Calculated properties

[HSE] La3YLu2O9 (P3m1, No. 156), -3% biaxial strain in the (10-10) plane, other dimensions held: computed minimum direct energy gap = 5.410 eV
[optPBE-vdW] La6CuAuAl6Si4 (P-62m, No. 189), +4.5% biaxial strain in the (0001) plane, other dimensions held: N(E) within ~0.4 eV of EF = 0.500 states/eV per atom
[MACE-MPA-0 (machine-learned potential)] Mg5Zr4 (I4/mmm), +1% biaxial strain in the (110) plane: strain energy = 1.027 meV atom⁻¹, mean biaxial stress (tension positive) = 0.706 GPa
[HSE] Sc3SbIn2F14 (Imm2, No. 44): computed bandgap energy = 5.02 eV
[HSE] Sn2ZrPbO6 (P4mm, No. 99): computed minimum direct energy gap = 3.323 eV
[rev-vdW-DF2] SrLi4P2 (Cmmm, No. 65): formation enthalpy = -0.65 eV atom⁻¹
[BLYP] CaRhCoP2 (I-4m2, No. 119): N(E) within ~0.2 eV of EF = 0.633 states/eV per atom, spin polarization ratio near the Fermi energy = 12.60 %, maximum atom-resolved spin moment = 0.430 Bohr magnetons
[HSEsol] Mg4SiGe3P2As6 (P1, No. 1): computed minimum direct energy gap = 1.822 eV
[r2SCAN+D3(BJ)] Pt2S3 (platinum sesquisulfide) (R-3m, No. 166), at 4.5 GPa: N(E) within ~0.2 eV of EF = 0.223 states/eV per atom
[HSE] Ti2NbVO8 (Pmmm, No. 47): maximum atom-resolved spin moment = 1.506 Bohr magnetons
[WC] HgTe (mercury(II) telluride) (P63/mmc, No. 194): N(E) within ~0.2 eV of EF = 0.541 states/eV per atom
[r²SCAN] Fe3InSn2 (P6/mmm, No. 191), at 12 GPa: net spin moment = 0.00 Bohr magnetons per atom
[HSE] BaAl2In2O7 (P63/m), at 4.5 GPa: K0 = 159 GPa
[r²SCAN] Ti4SnSiN2 (P-6m2, No. 187): second-order elastic constant C33 = 310.3 GPa, second-order elastic constant C44 = 122.3 GPa, Poisson's ratio (Voigt–Reuss–Hill average) = 0.265, polycrystalline P-wave velocity = 7.197 km/s, aggregate shear-wave velocity VS = 4.067 km/s, θD from elastic constants = 568.6 K
[PET-OMat-S (machine-learned potential)] ScRuC2 (P4/nmm): frequency of the lowest Γ-point optical mode (negative values denote imaginary frequencies) = 89.29 1/cm
[r²SCAN] Ti3CoS6 (R-3, No. 148): N(E) within ~0.4 eV of EF = 0.506 states/eV per atom
[DFT-LDA] VSb3Se8 (R-3m, No. 166): net spin moment = 0.09 Bohr magnetons per atom
[SevenNet-0 (machine-learned potential)] FeIrPdGa (F-43m, No. 216): formation enthalpy = -0.31 eV atom⁻¹
[vdW-DF2] bcc elemental tantalum: volume = 19.1 Å³ per atom [experiment: volume 18.06 Å³/atom (diffraction)]
[rVV10] C4H5IN2O (P-1), -4.5% biaxial strain in the (010) plane: volume = 11.1 Å³ per atom [experiment: unstrained C4H5IN2O (P-1): volume 12.42 Å³/atom (296 K, diffraction)]
[GAM] Ti2GaC (R3m, No. 160), -2% uniaxial strain along [1-100]: N(E) within ~0.2 eV of EF = 0.338 states/eV per atom, ⟨vF⟩ = 4.334 10⁵ m/s
[GGA-PBEsol] WGaCl6 (F-43m, No. 216): formation enthalpy = -0.83 eV atom⁻¹
[GGA-PBEsol] Lu2Pb2O7 (Fd-3m): onset energy of strong light absorption (abs. coeff. 10/μm) = 2.438 eV, reflectance at 589 nm = 21.85 %, index of refraction n for 589 nm light = 2.715, k at 589 nm = 0.308, index of refraction n for 193 nm light = 2.306, k at 193 nm = 1.402
[GW (G0W0 from r2SCAN)] Zn3SSe2 (P3m1, No. 156): computed minimum direct energy gap = 2.655 eV
[GGA-PBEsol] VNiGe (P-6m2, No. 187), +1.5% shear strain between [0001] and [1-100]: reflectance at 589 nm = 48.49 %, index of refraction n for 589 nm light = 3.652, k at 589 nm = 2.592, index of refraction n for 193 nm light = 2.036, k at 193 nm = 2.458
[r²SCAN] BaVO3 (Pm-3m): volume = 12.2 Å³ per atom
[GFN1-xTB (tight binding)] Ga6NP4As (P3m1): K0 = 69 GPa
[GGA-PBEsol] LaMoO4 (C2/c, No. 15): N(E) within ~0.4 eV of EF = 0.361 states/eV per atom, spin polarization ratio near the Fermi energy = 62.73 %, maximum atom-resolved spin moment = 0.726 Bohr magnetons
[GGA-PBEsol] WIrCo2 (Cmcm), +1.6% biaxial strain in the (010) plane: longest W bond length in the first coordination shell = 2.688 Å, (010) out-of-plane strain = -1.124 %
[SevenNet-0 (machine-learned potential)] Be3HgS4 (P-43m, No. 215), on the lattice of Be3HgSe4: polycrystalline P-wave velocity = 4.327 km/s, aggregate shear-wave velocity VS = 2.427 km/s, θD from elastic constants = 293.6 K
[GGA-PBEsol] Cs2SrZn2S4 (C2/m): frequency of the lowest Γ-point optical mode (negative values denote imaginary frequencies) = 45.70 1/cm, mean clamped-ion dielectric constant = 4.656, static refractive index n(0) averaged over directions = 2.158
[GGA-PBEsol] alpha-MnMoO4-type CrVO4 (C2/m), at 3 GPa: volume = 11.3 Å³ per atom [experiment: CrVO4 (C2/m) at ambient pressure: volume 11.66 Å³/atom (293 K, diffraction)]